[r²SCAN+rVV10] Mg2CdHgSe4 in I-4, no. 82: electron effective mass = 0.16 m0
[optB88-vdW] CdGaSbTe in R3m, no. 160: bulk elastic modulus = 38 GPa
[DFT-PBEsol] Ca2Cd3Se4Te in Cm, no. 8: cell volume per atom = 24.6 A^3/atom
[DFT-PBEsol] HfNbIn in I4mm, no. 107: lowest optical-branch frequency at the BZ center (negative for an imaginary mode) = 139.9 1/cm
[DFT-r2SCAN] BaMg2AgGa in I4mm, no. 107, same cell size and shape as BaMg2InGa: calculated energy gap = 0.00 eV
[DFT-PBEsol] SrSiN2 in I-42d, no. 122: bulk elastic modulus = 139 GPa
[DFT-HSE06] zinc blende MgS: calculated energy gap = 4.57 eV
[DFT-r2SCAN] Nb3W5 in Pmm2: room-temperature resistivity = 47.3 μΩ·cm
[DFT-HSE06] Zr2RhGe in P2_1/m, no. 11: E_form = -0.94 eV/atom
[DFT-HSE06] Ni7Zn in Fm-3m, no. 225: cell volume per atom = 11.3 A^3/atom
[DFT-HSE06] SrAgPO4 in I-4, on the lattice of CaAgPO4: calculated minimum direct band gap = 4.499 eV
[DFT-HSE06] CuAlTe2 in R3m, no. 160 (remark: doubtful): calculated energy gap = 0.27 eV; vs measured: CuAlTe2 (chalcopyrite, I-42d): band gap = 2.06 eV (300 K)
[B1WC] half-Heusler TiPtGe, uniaxial strain ε = +0.75% along [110]: calculated energy gap = 1.77 eV
[MS2] Ti3RuRh2 in P4/mmm, no. 123: N(E) within ~0.2 eV of EF = 0.957 states/eV per atom
[DFT-PBEsol] Ga5P2As3 in I-4m2, no. 119: cell volume per atom = 21.6 A^3/atom
[PET-MAD-S 1.6 (machine-learned potential)] Ta3N in P-6m2, no. 187: lowest optical-branch frequency at the BZ center (negative for an imaginary mode) = -33.43 1/cm
[DFT-r2SCAN] KSnGaF6 in P312, no. 149: hole conductivity effective mass (directional harmonic mean) = 1.179 m0
[PET-MAD-S 1.6 (machine-learned potential)] Ta4WNb in P4/mmm, no. 123 (remark: without LO-TO splitting): highest optical phonon frequency at Γ = 168 1/cm
[HISS] Sr2Cr3As2O2 in I-4m2, no. 119, external pressure of 12 GPa: cell volume per atom = 15.1 A^3/atom
[DFT-PBEsol] Mg5Se2Te3 in I-4m2: lowest optical-branch frequency at the BZ center (negative for an imaginary mode) = 37.80 1/cm, mean high-frequency relative permittivity = 5.362, direction-averaged n(0) = 2.316, birefringence (ne − no) = 0.004
[DFT-HSE06] MgYSn2 in P4/mmm, no. 123: N(E) within ~0.2 eV of EF = 0.459 states/eV per atom, Fermi velocity averaged over the Fermi surface = 6.906 10⁵ m/s, Hill shear modulus = 23.38 GPa, modulus of elasticity (Hill average) = 62.03 GPa, stiffness matrix element C11 = 75.31 GPa, stiffness matrix element C12 = 52.39 GPa
[optB86b-vdW] NaZn4As3 in R-3m: cell volume per atom = 20.4 A^3/atom; vs measured: volume = 20.61 Å³/atom (200 K, diffraction)
[DFT-r2SCAN] ZnZrRh in P4/nmm, no. 129: N(E) within ~0.4 eV of EF = 0.584 states/eV per atom, highest phonon frequency at q = 0 for the cell used in the calculation = 234.5 1/cm
[MS2] PtCu2Al in P4/mmm, no. 123: calculated energy gap = 0.00 eV